Simulation summary

crystal & symmetry & case & functional & remark & result \\
\hline
gallium metaphosphate & Cc & - & r2SCAN & - & ρ 3.26 g/cc; energy relative to competing phases 8 meV atom⁻¹; crystal binding energy relative to isolated atoms 5.25 eV/atom \\
Bi1 Sr1 Zr1 & I4/mmm & non-spin-polarized & r2SCAN & - & shear modulus 27 GPa; Young's modulus 68 GPa \\
Cr1 O6 Ru1 Sr2 & P4/mbm & - & r2SCAN & - & highest magnetic moment on any atom 2.01 μ_B; saturation magnetic polarisation J_s 0.00 T; absolute spin polarisation at the Fermi level 0.0 % \\
Mg(OH)2 & Cmc21 & - & r²SCAN+U+rVV10 & - & calculated direct gap E_g^dir 5.30 eV \\
chalcopyrite copper gallium diselenide & - & - & a Pourbaix diagram (r²SCAN+rVV10, with tabulated energies of ions and oxides) & - & worst-case fractional loss of atoms except O and H by dissolution or volatilisation at pH 1 for potentials from −0.7 to 0.7 V 100 %; volume of oxygen-bearing solid products relative to the original volume at the maximum Pourbaix decomposition energy (pH 1, −0.7 to 0.7 V) 0.0; maximum Pourbaix decomposition energy at pH 1 from −0.7 to 0.7 V 0.72 eV/atom \\
As1 K2 O5 V1 & Pma2 & - & r2SCAN & - & ρ 2.97 g/cc; energy relative to competing phases 36 meV atom⁻¹; crystal binding energy relative to isolated atoms 4.73 eV/atom \\
Er2Cr4O15 & P-3 & element: Li & r²SCAN+U & 4f levels left out & avg. E_bind of interstitial Li 3.11 eV/atom; average lithium insertion voltage 3.11 V; ΔV/V_0 on Li insertion 8.6 %; energy above the convex hull of competing phases when fully loaded with lithium 68 meV atom⁻¹; average voltage V_ave on Li uptake 3.11 V \\
In3 Os1 & P4_2/mnm & - & PBE & - & average volume per atom 23.3 Å³ per atom \\
Mn1 O6 U2 & Immm & - & r²SCAN+U & - & average volume per atom 12.4 Å³ per atom \\
ε-tantalum nitride & P-62m & - & PBE & - & net spin moment 0.00 μB per atom \\
Fe1 In2 Zr6 & P-62m & - & r2SCAN & - & E_f -0.24 eV/atom \\
Co4Ni3Pt & R-3m & - & r2SCAN & - & average volume per atom 11.3 Å³ per atom \\
Br2 C1 O2 & P2_1/c & - & r²SCAN+rVV10 & - & E_f -0.78 eV/atom \\
Fr1 Mo3 O8 & P-3m1 & - & r2SCAN & - & highest magnetic moment on any atom 1.38 μ_B; saturation magnetic polarisation J_s 0.00 T; energy gain of the FM state over the most stable alternative spin configuration -63 meV per magnetic atom \\
Al4 Co8 Fe3 Ti1 & Pm-3m & - & r2SCAN & - & highest magnetic moment on any atom 2.96 μ_B; saturation magnetic polarisation J_s 1.01 T; absolute spin polarisation at the Fermi level 99 %; energy gain of the FM state over the most stable alternative spin configuration 137 meV per magnetic atom \\
HfZr2O6 & P42/nmc & - & HSE06 & - & calculated electronic band gap 5.85 eV \\